monoclinic Ni₂Pd₃Cu intermetallic in C2/m
functional: DFT (r2SCAN)
incompressibility: 173 GPa

spinel CdCr₂Se₄
functional: r²SCAN+rVV10
incompressibility: 76 GPa
measured: bulk modulus 81 GPa (powder, 300 K, synchrotron XRD in helium)

CaPd4Ga3 in P63/mmc
functional: DFT (r2SCAN)
incompressibility: 100 GPa

rhombohedral B₁₂OS in R3m
functional: r²SCAN+rVV10
incompressibility: 216 GPa